Simulation summary

formula	space group	system	expt.	method	result
chromium hexafluoride	R-3	at 6 gigapascals	-	r2SCAN+rVV10	lattice constant a 4.455 Å; lattice constant c 12.30 Å; density 3.913 g/cm³; mean distance to the nearest neighbour 1.732 Å; shortest distance from Cr to its first shell of neighbours 1.732 Å; longest distance from Cr to its first shell of neighbours 1.732 Å
Ni2FeTe4	C2/m	+1% equibiaxial strain in (100)	-	PBEsol	lattice constant a 12.19 Å; lattice constant b 3.908 Å; lattice constant c 6.657 Å; density 8.374 g/cm³; mean distance to the nearest neighbour 2.559 Å; shortest distance from Ni to its first shell of neighbours 2.551 Å
Zn2MnSrBaAs2O2	I4mm	+1% equibiaxial strain in (001)	-	r2SCAN	lattice constant a 4.222 Å; lattice constant c 18.96 Å; density 5.823 g/cm³; mean distance to the nearest neighbour 2.447 Å; shortest distance from Sr to its first shell of neighbours 2.629 Å; longest distance from Sr to its first shell of neighbours 2.629 Å
Pt3Sc2Ca	P4/mmm	uniaxial [001] strain of +3%	-	r2SCAN	lattice constant a 3.287 Å; lattice constant c 10.60 Å; density 10.37 g/cm³; mean distance to the nearest neighbour 2.847 Å; shortest distance from Pt to its first shell of neighbours 2.766 Å; longest distance from Pt to its first shell of neighbours 3.287 Å
Na2ScBiSe2S2	P2/m	+1% biaxial strain in the (001) plane	-	HSE06	lattice constant a 7.028 Å; lattice constant b 4.019 Å; lattice constant c 7.183 Å; density 4.537 g/cm³; mean distance to the nearest neighbour 2.765 Å; shortest distance from Se to its first shell of neighbours 2.754 Å
Ca3Ni8In	R3m	at 5 GPa	-	r2SCAN	lattice constant a 4.910 Å; lattice constant c 24.19 Å; density 6.951 g/cm³; mean distance to the nearest neighbour 2.573 Å
NiSr3N2O	P4/mmm	+1.5% equibiaxial strain in (001)	-	r2SCAN	lattice constant a 3.836 Å; lattice constant c 8.752 Å; density 4.713 g/cm³; mean distance to the nearest neighbour 2.203 Å; shortest distance from N to its first shell of neighbours 1.747 Å; longest distance from N to its first shell of neighbours 1.747 Å
PdAg2Se	Cmcm	-0.75% biaxial strain in the (001) plane	-	r2SCAN	lattice constant a 8.097 Å; lattice constant b 6.185 Å; lattice constant c 5.906 Å; density 9.008 g/cm³; mean distance to the nearest neighbour 2.543 Å; shortest distance from Pd to its first shell of neighbours 2.434 Å
ZnHg2Cd2Se5	I-4m2	uniaxial [001] strain of -2%	-	HSE06	lattice constant a 4.316 Å; lattice constant c 29.93 Å; density 6.471 g/cm³; mean distance to the nearest neighbour 2.611 Å; shortest distance from Zn to its first shell of neighbours 2.509 Å; longest distance from Zn to its first shell of neighbours 2.509 Å
BaScAuTe3	Cmcm	-	-	HSE06	lattice constant a 4.388 Å; lattice constant b 14.85 Å; lattice constant c 11.21 Å; density 6.930 g/cm³; mean distance to the nearest neighbour 2.911 Å; shortest distance from Sc to its first shell of neighbours 2.994 Å
MnFe5Ni6	Cmmm	-	-	PBEsol	lattice constant a 3.497 Å; lattice constant b 10.51 Å; lattice constant c 7.062 Å; density 8.783 g/cm³; mean distance to the nearest neighbour 2.462 Å
W8Ta2Ti	C2/m	-	-	r2SCAN	lattice constant a 16.27 Å; lattice constant b 3.175 Å; lattice constant c 7.155 Å; density 17.54 g/cm³; mean distance to the nearest neighbour 2.733 Å; β of the conventional cell 105.5 °
Sc2InN	R-3m	-1% uniaxial strain along [0001]	-	r2SCAN	lattice constant a 3.280 Å; lattice constant c 22.01 Å; density 5.313 g/cm³; mean distance to the nearest neighbour 2.459 Å; shortest distance from In to its first shell of neighbours 3.112 Å; longest distance from In to its first shell of neighbours 3.280 Å
C8H6BrN3O2	P-1	-	-	r2SCAN+D3(BJ)	lattice constant a 4.692 Å; lattice constant b 9.510 Å; lattice constant c 9.683 Å; density 1.990 g/cm³; mean distance to the nearest neighbour 1.215 Å; longest distance from N to its first shell of neighbours 1.432 Å
CdZn5S6	R3	+4.5% uniaxial strain along [11-20]	-	HSE06	lattice constant a 6.728 Å; lattice constant c 18.89 Å; density 4.128 g/cm³; mean distance to the nearest neighbour 2.371 Å; shortest distance from S to its first shell of neighbours 2.344 Å; longest distance from S to its first shell of neighbours 2.542 Å
Mn5Li7O12	P2/m	-1% equibiaxial strain in (100)	-	PBEsol	lattice constant a 4.877 Å; lattice constant b 8.348 Å; lattice constant c 4.950 Å; density 4.476 g/cm³; mean distance to the nearest neighbour 1.933 Å; shortest distance from Mn to its first shell of neighbours 1.876 Å
Ag3Co3W2	Amm2	at 7.5 gigapascals	-	r2SCAN	lattice constant a 4.307 Å; lattice constant b 5.310 Å; lattice constant c 9.681 Å; density 13.02 g/cm³; mean distance to the nearest neighbour 2.463 Å; shortest distance from Co to its first shell of neighbours 2.293 Å
Ag3Te6BrCl2	P1	at 1.5 GPa	-	PBEsol	lattice constant a 6.203 Å; lattice constant b 6.189 Å; lattice constant c 9.300 Å; density 6.461 g/cm³; mean distance to the nearest neighbour 2.729 Å; shortest distance from Cl to its first shell of neighbours 2.807 Å
V10CuAu	C2/m	-	-	r2SCAN	lattice constant a 8.711 Å; lattice constant b 6.063 Å; lattice constant c 6.468 Å; density 7.946 g/cm³; mean distance to the nearest neighbour 2.487 Å; β of the conventional cell 109.6 °
BiAu3Te4	C2/m	-	-	r2SCAN	lattice constant a 11.62 Å; lattice constant b 8.466 Å; lattice constant c 4.504 Å; density 9.829 g/cm³; mean distance to the nearest neighbour 2.805 Å; β of the conventional cell 91.93 °
La2Te2S	R-3m	-3% equibiaxial strain in (0001)	-	HSE06+D3	lattice constant a 4.336 Å; lattice constant c 31.55 Å; density 5.479 g/cm³; mean distance to the nearest neighbour 3.070 Å; shortest distance from La to its first shell of neighbours 3.064 Å; longest distance from La to its first shell of neighbours 3.096 Å
C4H10N2O4	P212121	-	a = 5.593, b = 9.827, c = 11.808 Å (diffraction, on the paper's own axes)	r2SCAN+D3(BJ)	lattice constant a 5.561 Å; lattice constant b 9.622 Å; lattice constant c 11.56 Å; density 1.612 g/cm³; mean distance to the nearest neighbour 1.092 Å; shortest distance from C to its first shell of neighbours 1.092 Å
Fe6ScGe4	R-3m	FM configuration	Fe6ScGe4 (R-3m): a = 5.079, c = 20.009 Å (X-ray diffraction)	PBEsol	lattice constant a 4.957 Å; lattice constant c 19.58 Å; density 8.017 g/cm³; mean distance to the nearest neighbour 2.443 Å
NiSc5	C2/m	at 4 gigapascals	-	r2SCAN	lattice constant a 10.90 Å; lattice constant b 3.274 Å; lattice constant c 7.457 Å; density 3.812 g/cm³; mean distance to the nearest neighbour 2.754 Å; shortest distance from Sc to its first shell of neighbours 2.620 Å